In2AlGaO6 in Cm by HSE06@PBE → computed maximum gap around the Fermi energy 3.732 eV, computed energy separation between the highest filled and lowest empty states 3.732 eV
Sc<sub>3</sub>AlIn<sub>2</sub>N<sub>6</sub> in Cm by optB86b-vdW (remark: doubtful: it includes the strain energy of another functional's geometry) → energy of mixing ΔE<sub>mix</sub> (reference states: ScInN<sub>2</sub> and ScAlN<sub>2</sub>, both in space group Cm) 38.69 meV/atom
Ni<sub>2</sub>GeSi in P2<sub>1</sub>/m, (010) slab, 3.4 Å thick film by GGA-PBE (remark: doubtful) → near-Fermi-level density of states (DOS, window half-width ≈ 0.2 eV) 0.317 states/eV per atom
tetragonal perovskite SrRuO<sub>3</sub> in I4/mcm by rVV10 → near-Fermi-level density of states (DOS, window half-width ≈ 0.4 eV) 0.477 states/eV per atom, degree of spin polarisation around E<sub>F</sub> -28.73 %, highest spin magnetic moment among all atomic sites 1.285 μ_B; vs lab value: SrRuO3 (Pnma): ordered moment = 1.4 μB (for Ru, neutron powder diffraction)
BiSbSeTe<sub>2</sub> in P2/m, 2D slab, layer number N = 1 by r2SCAN+D3(BJ) → E<sub>f</sub> -0.21 eV atom⁻¹
TeSe in P4/mmm by GGA-PBE → E<sub>f</sub> 0.10 eV atom⁻¹
Sc<sub>2</sub>PCl<sub>2</sub>I, Br replacing I in a sheet, 1 out of 4 by HSE06 hybrid DFT → ionization potential (IP) 4.91 eV
AgAl6 in C2/m by MACE-MPA-0 (machine-learned potential) → compression modulus 83 GPa
MoWFe<sub>2</sub>Ga<sub>4</sub>Ge<sub>4</sub> in I-42m by LDA (VWN) → net spin moment 0.34 μB per atom
SiGe in P63mc, Sb substituting for Si (site 2 of 2), 1 in 16 by GGA-PBEsol → energy of substitution 0.80 eV
TaMoC<sub>2</sub> in Imm2, W replacing Ta, x_W = 25% by GGA-PBEsol → near-Fermi-level density of states (DOS, window half-width ≈ 0.4 eV) 0.445 states/eV per atom
HfTi<sub>2</sub>N<sub>3</sub> in I4/mmm, neutral vacant N site (next to 1 Hf and 5 Ti), cell size N<sub>atoms</sub> = 30 by GGA-PBE → near-Fermi-level density of states (DOS, window half-width ≈ 0.4 eV) 0.411 states/eV per atom
BaAu<sub>2</sub>O<sub>4</sub> in I4<sub>1</sub>/a by PBE+D3(BJ) → computed maximum gap around the Fermi energy 1.599 eV, computed energy separation between the highest filled and lowest empty states 1.599 eV
GeSi<sub>2</sub> in Cm, As replacing Ge (site 4 of 4), 1 out of 12 by DFT-LDA (remark: doubtful: it includes the strain energy of another functional's geometry) → energy of substitution 0.49 eV
spinel MgRh<sub>2</sub>O<sub>4</sub> by GGA-PBE → cell length a 8.625 Å; vs lab value: a = 8.53 Å (powder)
TiNbN<sub>2</sub> in I4<sub>1</sub>/amd, Ta replacing Nb, x_Ta = 25% by r2SCAN meta-GGA → cell length a 4.331 Å, lattice parameter c 8.666 Å, average bond length at the dopant site (6 nearest neighbors) 2.157 Å, ΔV<sub>atom</sub>/V<sub>atom</sub> -0.009 %
GaAl<sub>4</sub>P<sub>5</sub> in Imm2, (100) slab, 3.9 Å thick film by HSE06@PBE → computed E<sub>gap</sub> 2.94 eV
karelianite (V<sub>2</sub>O<sub>3</sub>), (0001) slab, 7.2 Å thick film by WC → net spin moment 0.67 μB per atom
Sc<sub>5</sub>GaN<sub>6</sub> in C2/m, (100) slab, 20.3 Å thick film by GGA-PBE → EA 3.31 eV
WMoS<sub>3</sub>Te in P3m1, neutral Mo-on-S antisite defect (site 3 of 3), 24-atom supercell, referenced to the pure elements by rev-vdW-DF2 → E<sub>f</sub> 5.65 eV
Bi<sub>4</sub>InGaSb<sub>2</sub>Te<sub>12</sub> in Pm by DFT-LDA (remark: doubtful: the cell and its end members may not have kept one structure) → energy of mixing ΔE<sub>mix</sub> (reference states: Bi<sub>2</sub>InSbTe<sub>6</sub> and Bi<sub>2</sub>GaSbTe<sub>6</sub>, both in space group Cm) 6.573 meV/atom
Re<sub>3</sub>N in Amm2, W replacing Re (12-fold site), doped at 1 in 24, biaxially strained by +3% in the (11-20) plane by DFT-LDA → near-Fermi-level density of states (DOS, window half-width ≈ 0.4 eV) 0.481 states/eV per atom
MnZnS<sub>2</sub> in P3m1, (11-20) slab, 3.8 Å thick film by GGA-PBEsol (remark: not the ground state) → highest spin magnetic moment among all atomic sites 4.146 μ_B
ZnCl2 in I-42d, (110) surface, 10.3 Å film by HSE06@PBE → computed lowest direct bandgap 5.106 eV